Compound; Symmetry; System; Functional; Remark; Result; measured
rock-salt lithium chloride; Fm-3m, No. 225; ε_biax = +1.6% in the (110) plane; DFT-PBEsol; -; "energy relative to the unstrained structure 1.650 meV atom⁻¹; mean in-plane normal stress in the tension-positive convention 1.155 GPa"; -
Sc3AlN4; P4/mmm; -; DFT-r2SCAN; -; calculated minimum direct band gap 0.502 eV; -
wurtzite boron phosphide; -; -; PET-OMAD-S (machine-learned potential); -; "polycrystalline shear modulus in the Voigt-Reuss-Hill approximation 137.6 GPa; Young's modulus (Voigt–Reuss–Hill average) 321.8 GPa; elastic stiffness coefficient c11 359.8 GPa; elastic stiffness coefficient c12 80.82 GPa; elastic stiffness coefficient c13 42.22 GPa; elastic stiffness coefficient c33 412.0 GPa"; BP (F-43m): shear modulus = 136 GPa, Young's modulus = 324 GPa
monoclinic ordered Ga1.5Al0.5O3; Cm, No. 8; uniaxial [001] strain of -1%; DFT-PBEsol; -; calculated energy gap 2.66 eV; Ga1.5Al0.5O3 (alloy, monoclinic beta, C2/m): band gap = 5.15 eV (film, XPS energy loss onset)
tetragonal RuSrBaO4; I4mm, No. 107; -; SevenNet-0 (machine-learned potential); -; atomic volume 15.0 Å³/atom; -
monoclinic LaBa2SbO6; C2/m, No. 12; -; DFT-r2SCAN; -; formation enthalpy -2.86 eV atom⁻¹; -
antiperovskite InLa3C; -; -; DFT-PBEsol; -; atomic volume 27.6 Å³/atom; -
K2AuF4; C2/m; started as P2/c; DFT-r2SCAN; -; atomic volume 17.4 Å³/atom; -
zirconium disulfide; -; sheet, biaxial in-plane strain ε = -1%; DFT-PBEsol; without LO-TO splitting; maximum zone-center phonon frequency (no LO-TO splitting) 350 cm⁻¹; -
tetragonal Mn3Ba2As2O2; I-4m2, No. 119; uniaxial [110] strain of -2%; DFT-HSE06; -; maximum site-projected spin moment 3.941 μ_B; -
trigonal InFeAgF6; P321, No. 150; -; PBE+U; -; formation enthalpy -2.37 eV atom⁻¹; -
tetragonal SnCa2PBr3; P4/mmm, No. 123; -; SevenNet-l3i5 (machine-learned potential); -; atomic volume 29.6 Å³/atom; -
orthorhombic Ge2N2O; Cmc2_1, No. 36; -; DFT-PBE; -; atomic volume 14.4 Å³/atom; volume = 13.68 Å³/atom (diffraction)
cubic VSrO3; -; 12 GPa; PBE+U; doubtful; maximum site-projected spin moment 1.110 μ_B; -
cubic cesium manganese fluoride; Pm-3m, No. 221; -; DFT (LDA); not the ground state; maximum site-projected spin moment 4.905 μ_B; ordered moment = 4.77 μB (for Mn, 10 K, neutron powder diffraction)
Mo5CrN6; C2/m; -; DFT-PBEsol; -; "minimum first-shell coordination distance d_min of Mo 2.116 Å; maximum distance from Mo to its first-shell neighbors 2.181 Å"; -
wurtzite BeTe; P63mc; +1.5% uniaxial strain along [11-20], other dimensions held; GFN1-xTB (tight binding); -; "energy relative to the unstrained structure 2.547 meV atom⁻¹; tension-positive uniaxial stress 2.502 GPa"; -
orthorhombic NiPdPtFe; Pmmm, No. 47; uniaxial [001] strain of -1%; EAM (force field); -; atomic volume 12.9 Å³/atom; -
triclinic Zr3Ge3Si6N16; P1, No. 1; -; PET-OMat-S+D3(BJ) (machine-learned potential); -; "polycrystalline shear modulus in the Voigt-Reuss-Hill approximation 71.42 GPa; Young's modulus (Voigt–Reuss–Hill average) 185.7 GPa; νH 0.300; speed of sound (longitudinal, polycrystalline) 7.677 km s⁻¹; S-wave velocity of the polycrystalline material 4.105 km s⁻¹; Debye temperature from elastic constants 590.2 K"; -
hexagonal ordered W0.5Mo0.5STe; P-6m2, No. 187; -; PBE+D3(BJ); -; formation enthalpy -0.48 eV atom⁻¹; -
BaSr2Zn3O6; C2; -; DFT (LDA); -; effective mass of electrons 0.37 m₀; -
hexagonal Bi2Hf3S3; P-62m, No. 189; -; MACE-MPA-0 (machine-learned potential); without LO-TO splitting; maximum zone-center phonon frequency (no LO-TO splitting) 277 cm⁻¹; -
monoclinic Mn2LiN2F2; Cm, No. 8; ε_biax = -0.5% in the (001) plane; PBE+U; not the ground state; maximum site-projected spin moment 4.089 μ_B; -
tetragonal ZnCs3Cl5; I4/mcm, No. 140; uniaxial [110] strain of +1.5%; DFT-PBEsol; -; calculated energy gap 4.36 eV; -